Computed values

Formula, Symmetry, Case, expt., Theory, Remark, Top optical phonon [cm⁻¹]
SbP3O4F4, #1, constrained to the AsP3O4F4 lattice, -, r2SCAN+D3(BJ), without LO-TO splitting, 953
In2NBi, #129, -, -, PBEsol, without LO-TO splitting, 437
ordered AuIn0.5Ga0.5O2, #58, -, -, r2SCAN, without LO-TO splitting, 693
In2C3N6, #12, uniaxial strain ∥ [100]: +3%, -, r2SCAN, without LO-TO splitting, 2115
Ba2AuP, R3m, -, -, r2SCAN, without LO-TO splitting, 205
cinnabar HgTe, -, -2% (11-20) biaxial strain, "HgTe (zinc blende, F-43m): highest zone-centre phonon = 116 cm⁻¹ (film, 1.5 K, resonant Raman scattering)", HSE06, without LO-TO splitting, 181
ordered Hf0.25Zr0.75NbN, #107, -, -, MACE-MPA-0 (machine-learned potential), without LO-TO splitting, 519
YRhTe, #216, -, -, PBEsol, without LO-TO splitting, 188
Ta4Cr3, I4/mmm, -, -, HSE06, without LO-TO splitting, 309
BaCaMg, #107, -, -, WC, doubtful: it relaxed to a cell whose proportions differ from the given one's by over 8%; without LO-TO splitting, 186
Pd2In3, #164, uniaxial strain ∥ [0001]: -2.4%, -, r2SCAN, "doubtful: the k-mesh, or the interpolation on it, may be too coarse; without LO-TO splitting", 198
NaRbKAs, #216, -, -, PBEsol, without LO-TO splitting, 126
KGeSb, R3m, -, -, PBEsol, without LO-TO splitting, 217
CsAgLi2Sn2S4, #8, -, -, MACE-MPA-0 (machine-learned potential), without LO-TO splitting, 457
NbTi3C2Si2, #25, -, -, SevenNet-l3i5 (machine-learned potential), without LO-TO splitting, 651
Nb2W2CN3, #6, -, -, SevenNet-l3i5 (machine-learned potential), without LO-TO splitting, 682
YAlI4, #12, constrained to the YGaI4 lattice, -, rVV10, without LO-TO splitting, 189
ordered Cd0.75Hg0.25Te, #6, -, -, SevenNet-l3i5 (machine-learned potential), without LO-TO splitting, 139
ferroelectric orthorhombic HfO2, -, -, HfO2 (P21/c): highest zone-centre phonon = 773 cm⁻¹ (Raman scattering), r2SCAN, without LO-TO splitting, 752
NiAuBi2, #164, constrained to the NiAuSn2 lattice, -, PBEsol, "doubtful: differences from other cells or methods may come from unequal k-meshes, smearings or other settings; without LO-TO splitting", 226
ScZrTaO6, #102, +2.4% (001) biaxial strain, -, r2SCAN, without LO-TO splitting, 794
ordered YSc0.5In0.5N2, #65, -1.2% (001) biaxial strain, -, r2SCAN, without LO-TO splitting, 645
GaVO4, #63, -, -, HSE06, without LO-TO splitting, 1000
ordered YHf0.5Zr0.5NO2, #5, -, -, r2SCAN, without LO-TO splitting, 841